Simulation summary

Crystal	Space group	experimental value	Method	Remark	Result
Cs5RbO	Immm	-	r²SCAN+rVV10	the magnetic order is undecided	largest atomic moment 0.06 μB; magnetisation 0.00 T
MgV3O6	P1	-	r²SCAN+U	-	largest atomic moment 1.47 μB; magnetisation 0.52 T; lead of parallel spins over the best other order 2 meV per magnetic atom
Ti8N7	P4/mmm	-	r2SCAN meta-GGA	the magnetic order is undecided	largest atomic moment 0.15 μB; magnetisation 0.03 T; size of the spin polarisation at Fermi level 2 %; lead of parallel spins over the best other order -2 meV per magnetic atom
InWO4	Cmmm	-	r²SCAN+U	the magnetic order is undecided	largest atomic moment 0.45 μB; magnetisation 0.16 T; lead of parallel spins over the best other order 0.0 meV per magnetic atom
FeCo2Ni	P4/mmm	-	r2SCAN meta-GGA	-	largest atomic moment 2.98 μB; magnetisation 1.89 T; size of the spin polarisation at Fermi level 64 %; lead of parallel spins over the best other order 160 meV per magnetic atom
SrRuO3	C2/c	SrRuO3 (Pnma): ordered moment = 1.4 μB (for Ru, neutron powder diffraction), saturation magnetisation = 0.2 T	r2SCAN meta-GGA	-	largest atomic moment 1.18 μB; magnetisation 0.37 T; size of the spin polarisation at Fermi level 100 %; lead of parallel spins over the best other order 23 meV per magnetic atom
Ca2Co11O22	P1	-	r²SCAN+U	the magnetic order is undecided	largest atomic moment 1.04 μB; magnetisation 0.03 T; lead of parallel spins over the best other order -18 meV per magnetic atom
MgMnGe	Pnma	MgMnGe (P4/nmm): ordered moment = 2.9 μB (powder, for Mn, 2 K, neutron diffraction)	r2SCAN meta-GGA	-	largest atomic moment 4.08 μB; magnetisation 0.00 T; lead of parallel spins over the best other order -194.6 meV per magnetic atom